r2SCAN gives Rb₅In₄I₉ [No. 139] a theoretical energy gap of 2.59 eV.
PBE gives HfSbNS [No. 2] a theoretical energy gap of 0.71 eV.
HSE06 predicts that Rb₅Au₃S₄ [No. 5] has a theoretical energy gap of 3.32 eV.
DD-r2SCANH with spin-orbit coupling gives ZnSeO3 [R-3] a theoretical energy gap of 6.12 eV.
HSE06 gives LaH2Br [R-3m] a theoretical energy gap of 3.16 eV.
r2SCAN gives norbergite-type Fe₃BO₆ a theoretical energy gap of 1.22 eV.
HSE06 gives Cs₃VO(CO₃)(O₂)₂ [No. 8] a theoretical energy gap of 4.10 eV.
HSE06 predicts that WF₃ [No. 221] has a theoretical energy gap of 3.39 eV.
r2SCAN gives PaSbAs [No. 129] a theoretical energy gap of 0.00 eV.
r2SCAN gives Cs₂LiAgCl₄ [No. 122] a theoretical energy gap of 4.14 eV.
PBE gives LaTeBr [P21/c] a theoretical energy gap of 1.77 eV.
HSE06 gives Hg₂NiPdS₄ [No. 2] a theoretical energy gap of 1.87 eV.
r2SCAN gives h-Fe₃O₄ [No. 63] a theoretical energy gap of 0.41 eV.
HSE06 predicts that Cs2CrF4 [P4/mmm] has a theoretical energy gap of 4.23 eV.
DD-r2SCANH with spin-orbit coupling gives Cs₂Pt₃Se₄ [No. 166] a theoretical energy gap of 2.74 eV.
When HfGeTe4 (Cmc21) is measured, the optical gap is 0.6 eV (assuming an indirect gap, at room temperature, from a Tauc plot of absorption). HSE06 gives HfGeTe₄ [No. 36] a theoretical energy gap of 0.78 eV.